Calculated properties

trigonal Bi2SiN2O2 (space group #164), on the lattice of Bi2CN2O2 by DFT (PBEsol) → computed lowest direct band-gap energy E_dir 0.698 eV
Cd2Mg5S4Se3 (space group R3m) by DFT (PBEsol) → volume per atom 24.6 A^3/atom
C6H16Al2Cl4N2 (space group P-1), at 1.5 GPa by GLLB-SC → computed lowest direct band-gap energy E_dir 9.155 eV
chalcopyrite ZnGeAs2, at 0.5 GPa by r2SCAN meta-GGA → volume per atom 22.3 A^3/atom [experiment: ZnGeAs2 (I-42d) at ambient pressure: volume = 22.40 Å³/atom (diffraction)]
hcp Lu by r2SCAN+rVV10 → mean density of states in a window of roughly ±0.2 eV centred on EF 1.645 states/eV per atom, average Fermi velocity 3.043 10⁵ m/s
K6Fe2O5 (space group Cm), +0.8% uniaxial strain along [001] by HSE06 hybrid DFT (remark: doubtful: the cell may not be fully relaxed) → largest on-site spin moment 3.573 Bohr magnetons, E_strain 0.215 meV atom⁻¹
monoclinic NiAlCl6 (nickel aluminum chloride) (space group #12), +1.5% biaxial strain in the (100) plane by r2SCAN+rVV10 → lattice parameter a 11.62 Å, b-axis lattice constant 10.43 Å, lattice parameter c 5.867 Å, D_calc 2.854 g/cm^3, avg. NN distance rNN 2.265 Å, shortest bond length from Ni to its first coordination sphere 2.216 Å
Eu (space group P63/mmc) by SevenNet-l3i5 (machine-learned potential) → single-crystal elastic constant C44 6.38 GPa, isotropic Poisson ratio (VRH) 0.321, polycrystalline longitudinal sound velocity 2.027 km/s, polycrystalline transverse sound velocity 1.041 km/s, ΘD (elastic) 98.80 K [experiment: Eu (Im-3m): Poisson's ratio = 0.152 (298 K), longitudinal speed of sound = 1.931 km/s (293 K), transverse speed of sound = 1.237 km/s (293 K); Eu (phase not stated): Debye temperature = 118 K (from elastic constants, at 0 K)]